Calculations on In2CuAg (P-6m2) with optB86b-vdW (remark: doubtful: it includes the strain energy of another functional's geometry) yield an E_f of 0.10 eV per atom.

With r²SCAN+rVV10, we obtain for BaSrMgZnSi2 (Pmm2) (1 + 1 superlattice) (remark: doubtful: it includes the strain energy of another functional's geometry) an E_f of -0.44 eV per atom.

With r²SCAN+D3(BJ), we obtain for Pb2Ca2AsP (P4mm) an electronic density of states near the Fermi level (within about 0.4 eV) of 0.225 states/eV per atom.

Calculations on Mg4CdZnTi2 (P4/mmm) (superlattice, 1/1 stacking) with DFT-HSE06 (remark: not the ground state) yield a calculated band gap of 0.00 eV.

With r²SCAN-L, we obtain for SnTi4Sb (P-6m2) (superlattice, 1/1 stacking) (remark: doubtful: it includes the strain energy of another functional's geometry) an E_f of -0.33 eV per atom.

Calculations on RhNiY2 (Pmma) (superlattice, 1/1 stacking) with DFT (LDA) yield an electronic density of states near the Fermi level (within about 0.4 eV) of 0.541 states/eV per atom.

With HSE03, we obtain for a sheet of NbS2H (two layers, parallel, S over S) an electron affinity χ of 4.12 eV.

Calculations on Mg3ZnSeSTe2 (Pmm2) (1 + 1 superlattice) with PET-MAD-S 1.6 (machine-learned potential) yield a bulk modulus B of 46 GPa.

Calculations on CaIrO3-type MgSiO3 with DFT-PBEsol yield an average electron effective mass of 0.38 mₑ.

Calculations on a sheet of SiP (two layers, parallel, P over Si) with DFT (LDA) yield a calculated band gap of 0.70 eV.

With HSE12s, we obtain for a 2D form of TlCaSCl a calculated band gap of 3.57 eV.

Calculations on Au (P6/mmm) with r²SCAN-L yield a volume of 19.4 Å^3/atom. When Au (Fm-3m) is measured, the volume is 16.88 Å³/atom (293 K, diffraction).

With DFT-PBEsol, we obtain for TiCr2Te2Se2 (Cm) (superlattice, 1/1 stacking) a net magnetization of 0.93 μB/atom.

Calculations on MoSe2F (R-3m) with DFT-PBEsol (remark: doubtful: the cell's symmetry or starting geometry may have kept it from a lower structure) yield an E_f of -0.60 eV per atom.

Calculations on Ni3Ir (Imm2) with PBEsol+DMFT yield a calculated band gap of 0.00 eV.

With DFT-PBEsol, we obtain for Fe2Pd3Au (Cmmm) an electronic density of states near the Fermi level (within about 0.4 eV) of 0.828 states/eV per atom, a spin polarisation in the vicinity of the Fermi level of -60.84 % and a max. atomic spin moment ms of 3.006 μ_B.

Calculations on Zr4Ta2BiSb (P4/mmm) (1 + 1 superlattice) with DFT-r2SCAN yield a calculated band gap of 0.00 eV.

Calculations on a sheet of Po2Bi2S with HSE12 yield an electron affinity χ of 4.13 eV.

With DFT-HSE06, we obtain for AuAgK2Rb2P2 (Pm) (superlattice, 2/2 stacking) a volumetric mass density of 4.225 g/cc, an average distance from each atom to its closest neighbor of 2.919 Å, a length of lattice vector a of 6.356 Å, a lattice parameter b of 12.43 Å, a unit-cell edge length c of 6.360 Å and a ∠(a, c) of the conventional cell of 105.5 degrees.

Calculations on AlB2-type NbB2 (P6/mmm) with PET-OMAD-S (machine-learned potential) yield a bulk modulus B of 253 GPa.

With rev-vdW-DF2, we obtain for Cu3Al (Pmmn) (remark: doubtful: it includes the strain energy of another functional's geometry) an E_f of -0.19 eV per atom. Measurements on Cu3Al (phase not stated) find a formation enthalpy of -16.8 kcal/mol, or -0.182 eV/atom (298 K).

Calculations on Sc3Ru2Fe (P4/mmm) with WC yield an electronic density of states near the Fermi level (within about 0.4 eV) of 0.994 states/eV per atom, a spin polarisation in the vicinity of the Fermi level of -42.13 % and a max. atomic spin moment ms of 1.712 μ_B.

With r²SCAN+SOC, we obtain for CuIr2Co2Fe3 (P4mm) (superlattice, 1/1 stacking) an electronic density of states near the Fermi level (within about 0.4 eV) of 0.560 states/eV per atom, a max. atomic spin moment ms of 3.102 μ_B and a max. abs. orbital moment on a single atom of 0.065 μ_B.

With DFT (LDA), we obtain for ordered Cd0.5Hg0.5Te (P4/mmm) (superlattice, 1/1 stacking) a volume of 26.1 Å^3/atom.